GaAl2Au3Se6 [C2/m, #12] was studied in GGA-PBEsol, where its volume per atom equals 22.8 A^3/atom.
Within r²SCAN, Ga3InN4 [R3m, #160] is found to have a formation energy of -0.44 eV atom⁻¹.
Within PBEsol+DMFT, Pd2RbCs3Te4 [C2, #5] is found to have a computed band-gap energy of 0.81 eV.
InCdRbBr6 [P312, #149] was studied in r²SCAN+D3(BJ)-ATM (remark: doubtful), where its hole effective mass (harmonic mean over directions) equals 2.389 m_0.
Within r²SCAN, AuYSr2O6 [Fm-3m, #225] (on the lattice of Ba2YAuO6) is found to have a lowest zone-centre optic mode frequency (negative when imaginary) of -146.8 cm^-1, a mean high-frequency relative permittivity of 4.960, a long-wavelength index of refraction (isotropic average) of 2.227 and an extraordinary minus ordinary refractive index of 0.000.
Within GGA-PBEsol, IrRbF6 [R-3m, #166] is found to have a formation energy of -1.94 eV atom⁻¹.
Sc2SeS [R3m, #160] was studied in LDA, where its volume per atom equals 17.9 A^3/atom.
Within LDA, Lu2H2ClI3 [P3m1] is found to have an electron effective mass of 0.67 m_0.
Within SOGGA, AlZnPdRh [P4mm, #99] (+3% uniaxial strain along [110]) is found to have a density of states within about 0.2 eV of the Fermi energy of 0.288 states/eV per atom, an average band velocity magnitude at EF of 6.192 10⁵ m/s, an E_strained − E_unstrained of 8.722 meV per atom and a uniaxial normal stress (compression negative) of 7.107 GPa.
Within PET-OMat-S (machine-learned potential), delta-SnAu (+2.4% biaxial strain in the (0001) plane) is found to have a volume per atom of 24.6 A^3/atom. As measured, unstrained SnAu (P63/mmc) has a volume of 22.35 Å³/atom (diffraction).
Within BEEF-vdW, Zr3HfO [Pm-3m, #221] is found to have a density of states within about 0.2 eV of the Fermi energy of 0.785 states/eV per atom.
Within PET-OMat-S (machine-learned potential), Al8Hg3Cu [Pm-3m, #221] is found to have a formation energy of 0.06 eV atom⁻¹.
Within GGA-PBEsol, pyrite-type MgSe2 [Pa-3] is found to have a Poisson's ratio νH in the Hill approximation of 0.267, a longitudinal wave velocity of the polycrystalline aggregate of 4.558 km s⁻¹, a polycrystalline transverse sound velocity of 2.571 km s⁻¹ and a Debye characteristic temperature from elastic data of 303.5 K.
Within PET-OMat-S (machine-learned potential), ZrMo2N3 [P4/mmm] (remark: without LO-TO splitting) is found to have a maximum zone-center phonon frequency (no LO-TO splitting) of 611 cm^-1.
GaIn2Zr [I4/mmm, #139] was studied in GGA-PBEsol, where its Debye characteristic temperature from elastic data equals 340.5 K.
fluorite ThO2 was studied in GGA-PBEsol, where its volume per atom equals 14.3 A^3/atom. Experiment gives it a volume of 14.63 Å³/atom (diffraction).
Within LDA, Zn4Mo [Im-3m, #229] is found to have a density of states within about 0.2 eV of the Fermi energy of 0.877 states/eV per atom, a spin polarization near EF of -19.45 % and a maximum spin magnetic moment on a single atom of 0.817 μ_B.
Within r²SCAN, Ga3P2Sb [Cm, #8] is found to have a formation energy of -0.36 eV atom⁻¹.
Al6NP5 [P3m1, #156] was studied in r²SCAN-L, where its hole effective mass (harmonic mean over directions) equals 0.448 m_0.
Zn2Hg3Te5 [I-4m2] was studied in evGW0@r²SCAN, where its computed lowest direct band-gap energy E_dir equals 0.765 eV.
PtNa2O2 [P-3m1, #164] (on the lattice of Na2NiO2) was studied in PBEsol+SOC, where its density of states within about 0.2 eV of the Fermi energy equals 0.786 states/eV per atom.
Ca2PdAgP2 [P-6m2] was studied in GGA-PBEsol, where its elastic constant C33 equals 91.36 GPa, its elastic constant C44 equals 32.46 GPa, its Drude ħω_p (rms average over x, y and z) equals 3.995 eV, its ab-plane unscreened plasma frequency equals 4.889 eV, its ρ × λ (directional average) equals 24.70 10⁻¹⁶ Ω m² and its basal-plane ρλ equals 16.58 10⁻¹⁶ Ω m².
Within PBEsol+DMFT, V3CN2 [Ima2, #46] is found to have a largest long-lived d-shell local moment in the paramagnetic state of 0.090 μ_B, a maximum short-time (τ = 0) d-shell moment of 1.700 μ_B and a mass enhancement m*/m of 1.202.
Within r²SCAN, LaSeCl [F-43m, #216] is found to have an energy at which optical absorption first reaches 10 per micrometre of 3.667 eV, a 589 nm reflectivity of 18.15 %, an index of refraction n for 589 nm light of 2.484, an extinction coefficient at 589 nm of 0.000, an index of refraction n for 193 nm light of 1.686 and an extinction coefficient at 193 nm of 1.704.